Computed values

r2SCAN meta-GGA gives hexagonal FeGe in No. 191 (uniaxial [0001] strain of +1.5%) a net magnetization of 1.13 μ_B/atom. As measured, unstrained FeGe (cubic B20, P213) has a saturation moment per atom of 0.5 μB. RPA@r²SCAN gives Na$_2$SiMoN$_4$ in No. 82 a formation energy of -0.61 eV atom⁻¹.